1. CdHgSSe in R3m, at 2 GPa: PBE (remark: without LO-TO splitting) highest zone-center phonon frequency 247 cm⁻¹
2. yttrium scandium nitride YSc<sub>4</sub>N<sub>5</sub> in C2/m: PET-OMat-S (machine-learned potential) (remark: without LO-TO splitting) highest zone-center phonon frequency 601 cm⁻¹
3. B2NP in R3m: PET-MAD-S 1.6 (machine-learned potential) (remark: without LO-TO splitting) highest zone-center phonon frequency 1010 cm⁻¹
4. indium molybdenum oxide In<sub>6</sub>MoO<sub>12</sub> in R-3: CHGNet 0.3.0 (machine-learned potential) (remark: without LO-TO splitting) highest zone-center phonon frequency 767 cm⁻¹
5. TaC in P63/mmc: r2SCAN (remark: without LO-TO splitting) highest zone-center phonon frequency 705 cm⁻¹
6. ordered CdCl<sub>1.5</sub>Br<sub>0.5</sub> in P-6m2: PBEsol+D3(BJ) (remark: without LO-TO splitting) highest zone-center phonon frequency 308 cm⁻¹
7. Ga<sub>8</sub>N<sub>5</sub>P<sub>3</sub> in P3m1: PET-OMAD-S+D3(BJ) (machine-learned potential) (remark: without LO-TO splitting) highest zone-center phonon frequency 662 cm⁻¹
8. gallium nitride GaN in F-43m, on the lattice of FeN: PET-MAD-S 1.6 (machine-learned potential) (remark: without LO-TO splitting) highest zone-center phonon frequency 753 cm⁻¹ [lab value: unstrained GaN (P63mc): highest zone-centre phonon = 692 cm⁻¹ (300 K, inelastic x-ray scattering)]
9. tetragonal SnO, +2.4% biaxial strain in the (001) plane: r2SCAN+D3(BJ) (remark: without LO-TO splitting) highest zone-center phonon frequency 435 cm⁻¹
10. NbSiC2 in P63mc: PET-MAD-S 1.6 (machine-learned potential) (remark: without LO-TO splitting) highest zone-center phonon frequency 773 cm⁻¹
11. GaAlBP3 in P3m1: PET-MAD-S 1.6 (machine-learned potential) (remark: without LO-TO splitting) highest zone-center phonon frequency 708 cm⁻¹
12. copper aluminum telluride CuAlTe<sub>2</sub> in P3m1, at 4 GPa: MACE-MPA-0 (machine-learned potential) (remark: without LO-TO splitting) highest zone-center phonon frequency 360 cm⁻¹
13. Zn2AsBr in R3m, +0.75% uniaxial strain along [11-20]: LDA (remark: without LO-TO splitting) highest zone-center phonon frequency 275 cm⁻¹
14. Ge<sub>5</sub>Si<sub>7</sub> in Cm: PET-OMat-S (machine-learned potential) (remark: without LO-TO splitting) highest zone-center phonon frequency 473 cm⁻¹
15. CeO in Fm-3m, -1.5% biaxial strain in the (111) plane, other dimensions held: SevenNet-0 (machine-learned potential) (remark: without LO-TO splitting) highest zone-center phonon frequency 288 cm⁻¹
16. Sr2CaMoO6 in Fm-3m, at 4.5 GPa: r2SCAN (remark: without LO-TO splitting) highest zone-center phonon frequency 887 cm⁻¹
17. Heusler TaRu2Al in Fm-3m, at 15 GPa: WC (remark: without LO-TO splitting) highest zone-center phonon frequency 336 cm⁻¹
18. copper scandium telluride CuScTe<sub>2</sub> in R-3m: PET-MAD-S 1.6 (machine-learned potential) (remark: without LO-TO splitting) highest zone-center phonon frequency 212 cm⁻¹
19. intermetallic Zr<sub>7</sub>Co<sub>6</sub> in R-3m: MACE-MPA-0 (machine-learned potential) (remark: without LO-TO splitting) highest zone-center phonon frequency 203 cm⁻¹
20. InC in Fm-3m: PET-OMat-S (machine-learned potential) (remark: without LO-TO splitting) highest zone-center phonon frequency 369 cm⁻¹
21. vanadium niobium nitride V<sub>4</sub>NbN<sub>5</sub> in R-3m: MACE-MPA-0 (machine-learned potential) (remark: without LO-TO splitting) highest zone-center phonon frequency 460 cm⁻¹
22. barium zirconium sulfide BaZrS<sub>3</sub> in P6<sub>3</sub>/mmc: PBE (remark: without LO-TO splitting) highest zone-center phonon frequency 360 cm⁻¹
23. SnSiSSe<sub>3</sub> in P3m1: PET-MAD-S 1.6+D3(BJ) (machine-learned potential) (remark: without LO-TO splitting) highest zone-center phonon frequency 471 cm⁻¹
24. Al<sub>7</sub>PAs<sub>6</sub> in Imm2: PET-OMat-S (machine-learned potential) (remark: without LO-TO splitting) highest zone-center phonon frequency 420 cm⁻¹